At the r2SCAN level, Ga₃InAl₂As₆ (P31m) (+1.6% biaxial strain in the (0001) plane) shows a computed minimum vertical band gap of 0.704 eV.
At the PBE level, BaTiO3 (Pm-3m) (on the lattice of SrTiO3) shows a lowest zone-centre optic mode frequency (negative when imaginary) of -73.75 cm^-1.
At the PET-MAD-S 1.6 (machine-learned potential) level, In2Al3P2As3 (Imm2) shows a G_VRH of 35.57 GPa, a polycrystalline Young's modulus (Hill) of 90.58 GPa, a νH of 0.273, an empirically estimated Vickers hardness of 5.371 GPa, a polycrystalline longitudinal sound velocity of 5.248 km/s and a vt (polycrystal) of 2.931 km/s.
According to HSEsol, MoSSe (P-6m2) has a computed E_gap of 1.13 eV. In the lab, MoSSe (Janus 1H monolayer, P3m1) shows an optical gap of 1.75 eV (monolayer, 77 K, photoluminescence).